| Formula | Symmetry | System | Functional | Remark | Result | measured |
|---|---|---|---|---|---|---|
| magnesium metagermanate (MgGeO$_{3}$) | No. 1 | neutral vacancy on the magnesium sublattice (6-fold site), 30-atom host supercell, chemical potentials taken from the elemental phases | AM05 | doubtful: it includes the strain energy of another functional's geometry | formation energy 7.39 eV | - |
| AlTlPAs(11$\bar{2}$0) slab | No. 156 | 8.2 Å thick | DFT-PBE | doubtful: it includes the strain energy of another functional's geometry | surface energy 0.42 J/m² | - |
| LaPO4 | I41/amd | N substituting for O, 1 in 24 | DFT-PBE | - | lattice constant a 7.321 Å; lattice constant c 6.349 Å; mean distance from the doped site to its nearest neighbour 1.639 Å; change in volume per atom 0.610 % | - |
| SnSi$_{2}$CGe$_{2}$ | No. 8 | - | DFT-PBE | - | volume 19.4 Å³ per atom | - |
| Ga$_{5}$Mo$_{2}$(100) slab | No. 127 | 13.7 Å thick | DFT-PBEsol | - | calculated band gap 0.00 eV | - |
| ScAlN2 | R-3m | (10-10) surface, 3.5 Å film | DFT-PBEsol | - | calculated smallest direct gap 1.843 eV | - |
| LaNiBN | P4/nmm | Fe substituting for Ni, 1 in 8 | DFT-PBE | - | density of states within about 0.4 eV of the Fermi level 0.389 states/eV per atom | - |
| Be₃ZnSTeSe₂ | Cm | - | r2SCAN+rVV10 | - | volume 18.9 Å³ per atom | - |
| yttrium orthoniobate (YNbO$_{4}$) | No. 13 | (001) facet, 7.9 Å thick | PBE0@PBE | - | calculated smallest direct gap 6.442 eV | bulk YNbO4 (monoclinic fergusonite, C2/c): band gap 4.56 eV (powder, 300 K, diffuse reflectance) |
| Ga$_{2}$InAs$_{2}$Sb | No. 156 | - | DFT-PBEsol | - | formation energy -0.19 eV per atom | - |
| InAlGaP$_{3}$(11$\bar{2}$0) slab | No. 156 | 5.9 Å thick | DFT-PBEsol | - | ionization potential 5.48 eV | - |
| alpha-lithia(111) slab | - | 7.9 Å thick | DFT (r2SCAN) | - | mean distance to the nearest neighbour 1.968 Å; distance between the film's outermost nuclei 6.518 Å; shortest distance between two atoms 1.964 Å | - |
| PtAuIn4 | R-3m | (11-20) surface, 4.6 Å film | DFT-PBE | - | calculated band gap 0.00 eV | - |
| Ir$_{2}$B$_{3}$(100) slab | No. 12 | 5.2 Å thick | optB88-vdW | - | density of states within about 0.2 eV of the Fermi level 0.287 states/eV per atom | - |
| Hf2Nb2CN3 | Pm | Bi substituting for Nb (next to 2 C and 4 N), 1 in 8 | AM05 | doubtful: it includes the strain energy of another functional's geometry | substitution energy 6.80 eV | - |
| CsBSe$_{3}$(001) slab | No. 14 | 12.2 Å thick | HSE06@PBE | - | calculated band gap 2.54 eV | - |
| SnGeO4 | Pmn21 | neutral Sn-on-Ge antisite, 24-atom cell, from the pure elements | MACE-MPA-0+D3(BJ) (machine-learned potential) | - | formation energy -0.11 eV | - |
| MnHf$_{2}$ | No. 227 | - | DFT-PBE | - | density of states within about 0.4 eV of the Fermi level 0.874 states/eV per atom | - |
| LuIn3 | Pm-3m | (111) surface, 10.4 Å film | DFT (LDA) | doubtful: it includes the strain energy of another functional's geometry | surface energy 0.93 J/m² | - |
| In$_{4}$As$_{3}$P | No. 215 | - | DFT-PBE | - | density 5.153 g/cm³; mean distance to the nearest neighbour 2.632 Å; lattice constant a 6.131 Å; mean distance from As to its 4 nearest neighbours 2.670 Å; mean distance from P to its 4 nearest neighbours 2.609 Å | - |
| In$_{2}$TeS(100) slab | No. 31 | 4.3 Å thick | DFT-PBEsol | - | calculated band gap 1.12 eV | - |
| Ga$_{3}$InTe$_{2}$Se$_{2}$ | No. 156 | neutral antisite gallium on the indium sublattice, 32-atom host supercell, chemical potentials taken from the elemental phases | PET-OMat-S+D3(BJ) (machine-learned potential) | - | formation energy -0.25 eV | - |
| MoWSi$_{4}$(010) slab | No. 59 | 7.9 Å thick | DFT-PBE | - | surface energy 2.36 J/m² | - |
| Ag$_{4}$SrBaO$_{4}$ | No. 119 | - | MACE-MPA-0 (machine-learned potential) | - | volume 18.7 Å³ per atom | - |
| B20 NiSi | P213 | (001) surface, 4.5 Å film | PW91 | doubtful: the average over energy may be far from the value at the Fermi level itself, and can even change the other way | density of states within about 0.2 eV of the Fermi level 0.351 states/eV per atom | - |
| GeSi2N4 | Cc | - | DFT-PBE | - | lattice constant a 6.577 Å; lattice constant b 9.393 Å; lattice constant c 5.722 Å | - |
| NiPt$_{2}$CoSi$_{4}$ | No. 6 | iron-on-nickel substitution, sublattice concentration 1/4 | DFT-PBEsol | - | substitution energy -0.02 eV | - |
| FeB-type NiY(001) slab | - | 10.8 Å thick | DFT-PBE | - | work function 3.10 eV | - |
| PdZnAl4 | I422 | (100) surface, 12.4 Å film | DFT-PBE | doubtful | density of states within about 0.2 eV of the Fermi level 0.401 states/eV per atom | - |
| TiCu$_{4}$S$_{4}$ | No. 121 | - | DFT-PBE | - | lattice constant a 5.466 Å; lattice constant c 10.68 Å; density 4.478 g/cm³; mean distance to the nearest neighbour 2.326 Å; shortest distance between two atoms 2.310 Å | - |
| AlIn$_{2}$Cu$_{3}$O$_{6}$ | No. 12 | - | DFT-PBEsol | - | shortest distance between two atoms 1.824 Å | - |
| 4H-germanium(10$\bar{1}$0) slab | No. 194 | 10.4-Å-thick slab passivated with hydrogen | hybrid DFT (HSE06) | - | calculated smallest direct gap 1.428 eV | - |